r2SCAN+rVV10 gives Cu2AsF in Cmcm a theoretical E_gap of 0.00 eV. HSE06 predicts that CsEuScF7 in Cmcm has a theoretical E_gap of 4.83 eV. r2SCAN predicts that Mg5 S2 Se3 in R-3m has a theoretical E_gap of 2.59 eV. HSE06 predicts that double perovskite Ca3OsO6 has a theoretical E_gap of 1.10 eV. r2SCAN predicts that Au2 Ca2 O3 in Cmcm has a theoretical E_gap of 1.29 eV. r2SCANh gives Sr2MnO3 in Pca21 a theoretical E_gap of 2.34 eV. r2SCAN+U predicts that B12 Cu6 O25 in P1 has a theoretical E_gap of 1.45 eV. HSE06 predicts that NH4Cu2F5·NH3 in Cc has a theoretical E_gap of 4.43 eV. r2SCAN predicts that Cl1 Cs1 O4 in I-4 has a theoretical E_gap of 6.46 eV. r2SCAN predicts that W2FeSn in I4/mmm has a theoretical E_gap of 0.00 eV. r2SCAN predicts that Mo3 Sn2 Ti1 in P4/mmm has a theoretical E_gap of 0.00 eV. GW (G₀W₀@HSE06) gives B2S3 in I213 a theoretical E_gap of 3.09 eV. As measured, B2S3 (phase not stated) has a band gap of 3.7 eV. HSE06 gives Fr4 Sn1 Te4 in P-43m a theoretical E_gap of 1.99 eV. r2SCAN predicts that Li2 Te3 Ti2 in P63/mmc has a theoretical E_gap of 0.27 eV. r2SCAN predicts that SrCoMoN3 in Cc has a theoretical E_gap of 0.17 eV. HSE06 predicts that Br2 S1 Sr2 in R-3m has a theoretical E_gap of 4.63 eV. r2SCAN gives Ni1 Pd6 Sr2 in R-3m a theoretical E_gap of 0.00 eV. HSE06 predicts that Be1 F6 Pb1 in P21/m has a theoretical E_gap of 4.30 eV. r2SCAN+rVV10 predicts that La2 P4 Zn3 in Pmc21 has a theoretical E_gap of 0.00 eV. r2SCAN gives Ca3 O5 Zr1 in P63/mmc a theoretical E_gap of 2.96 eV. HSE06+D3 predicts that Be3 F12 O16 Se1 Te8 in Pm has a theoretical E_gap of 5.13 eV. HSE06 gives Ba2 O6 Ti1 Zr1 in Fm-3m a theoretical E_gap of 3.87 eV. Measurements on Ba2 O6 Ti1 Zr1 (alloy, Pm-3m) find a band gap of 3.3 eV (diffuse reflectance). r2SCAN+U+rVV10 predicts that V2WO7 in Cm has a theoretical E_gap of 1.03 eV. HSE06 predicts that LaTm3Se3S3 in I213 (remark: 4f levels left out) has a theoretical E_gap of 2.85 eV. PBEsol gives Ga3 Ge5 Zn2 in P-3m1 a theoretical E_gap of 0.00 eV. r2SCAN gives Ca1 O6 Ru1 Sc1 Sr1 in P21 a theoretical E_gap of 0.90 eV. HSE06 gives Mo1 O8 V2 in P21/m a theoretical E_gap of 2.99 eV. r2SCAN gives Mn1 N5 Zr3 in P21/m a theoretical E_gap of 0.63 eV. HSE06 predicts that ZrTiO4 in C2/c has a theoretical E_gap of 4.74 eV. As measured, ZrTiO4 (alloy, Pbcn) has a band gap of 3.65 eV (diffuse reflectance at room temperature). r2SCAN+rVV10 predicts that S5 W1 Zr1 in P1 has a theoretical E_gap of 0.89 eV. r2SCAN predicts that Tb3SnB in Pm-3m (remark: 4f levels left out) has a theoretical E_gap of 0.00 eV. r2SCAN+rVV10 predicts that Cu3 O16 P4 Pb3 in C2/c has a theoretical E_gap of 1.28 eV.